Calculated properties

Task: estimate the PBE+D3(BJ) result for CrI2 (P21) (+1.5% biaxial strain in the (010) plane).
Answer: net magnetic moment μ 0.00 μB per atom

Q: What does LDA give for CsTiOSe (Pmm2, No. 25) (on the lattice of RbTiOSe)?
A: The net magnetic moment μ is 0.21 μB per atom.

Q: What does PBEsol give for CrMnO4 (Cmmm)?
A: The net magnetic moment μ is 0.15 μB per atom.
In experiments on Mn0.5Cr0.5O2 (alloy, orthorhombically distorted rutile, CaCl2 type, Pnnm), the saturation moment per atom is 0.107 μB.

Task: estimate the r2SCAN result for RuCoSnAl (P4mm) (-1% biaxial strain in the (001) plane).
Answer: net magnetic moment μ 0.15 μB per atom

Task: estimate the PBE result for monoclinic Sr2RuSnO6 (No. 12) (uniaxially strained by +2% along [001]).
Answer: net magnetic moment μ 0.20 μB per atom

Q: What does PBE+U give for LiMn<sub>2</sub>F<sub>6</sub> (P321, No. 150)?
A: The net magnetic moment μ is 1.00 μB per atom.

Q: What does LDA (VWN) give for dicobalt boride (I4/mcm, No. 140)?
A: The net magnetic moment μ is 0.50 μB per atom.
As measured, it has a saturation moment per atom of 0.507 μB (printed per 3d atom).

Q: What does PBEsol give for MnFeGaAs (P2<sub>1</sub>, No. 4) (+2.25% biaxial strain in the (010) plane, other dimensions held)?
A: The net magnetic moment μ is 0.77 μB per atom.

Task: estimate the PBEsol result for FeCl2 (C2/m) (+3% biaxial strain in the (001) plane, other dimensions held) (remark: not the ground state).
Answer: net magnetic moment μ 0.00 μB per atom
In experiments on unstrained FeCl2 (R-3m), the saturation moment per atom is 1.467 μB (single crystal, in a saturating field, 4.2 K, saturation magnetisation above the metamagnetic transition).

Task: estimate the PBE result for Lu<sub>4</sub>CoGe<sub>12</sub> (Im-3m, No. 229).
Answer: net magnetic moment μ 0.07 μB per atom

Q: What does PBEsol give for MnFe<sub>2</sub>CoNi<sub>8</sub> (P4/mmm, No. 123) (-4.5% uniaxial strain along [001])?
A: The net magnetic moment μ is 1.29 μB per atom.

Task: estimate the PBE result for BiMn<sub>2</sub>VO<sub>7</sub> (Cm, No. 8) (-1% biaxial strain in the (001) plane).
Answer: net magnetic moment μ 0.73 μB per atom

Task: estimate the PBE result for ordered NbZr<sub>0.5</sub>Ti<sub>0.5</sub>O<sub>4</sub> (Pmm2, No. 25).
Answer: net magnetic moment μ 0.04 μB per atom

Task: estimate the r2SCAN result for MnFePt<sub>6</sub> (P4/mmm, No. 123).
Answer: net magnetic moment μ 1.24 μB per atom

Q: What does LDA give for CoNiSn<sub>2</sub> (Pmm2, No. 25) (-1.2% uniaxial strain along [100])?
A: The net magnetic moment μ is 0.08 μB per atom.

Q: What does PBE give for Y2Fe17C2 (C2/m)?
A: The net magnetic moment μ is 1.69 μB per atom.